DFT results

TaAs₂ (tantalum diarsenide) (I4/mmm), (001)-oriented surface, 8.5 Å film by PBEsol -> calculated energy gap 0.00 eV
HgCd₂SSeTe (C2) by PBE0 -> calculated energy gap 1.52 eV
Cu₂BaSe₂(001) slab (Pnma), 10.6 Å film by HSE06 -> calculated energy gap 1.45 eV; vs lab value: bulk Cu2BaSe2 (Pnma): band gap 1.63 eV (diffuse reflectance)
IrMn₂N(112̄0) slab (P6̄m2), 6.6 Å film by HSEsol -> calculated energy gap 0.00 eV
Y5NiAu4 (P4/mmm), (110) surface, 9.9 Å film by PBEsol -> calculated energy gap 0.00 eV
Cr₃N (P6₃22) by HSE06 -> calculated energy gap 0.00 eV
ordered AlP₀.₅As₀.₅, (110) thin film, about 8 Å thick, with Sb for the outermost As by HISS+SOC -> calculated energy gap 1.91 eV
Cu3Ge (P63/mmc) by vdW-DF2 -> calculated energy gap 0.00 eV
Zr2GeSiO8 (P2/m) by PBEsol -> calculated energy gap 1.43 eV
Fe₄YbGe₂(100) slab (P4₂/mnm), 7.1 Å film by HSE06 -> calculated energy gap 0.00 eV
ZnPbTe₂ (R3m), free-standing 2D crystal, 3 layers by HSE06+D3 -> calculated energy gap 1.38 eV
AlCoVTi (F4̄3m) by PBEsol (remark: doubtful: the gap is so narrow that the bands may be crossed or inverted) -> calculated energy gap 0.10 eV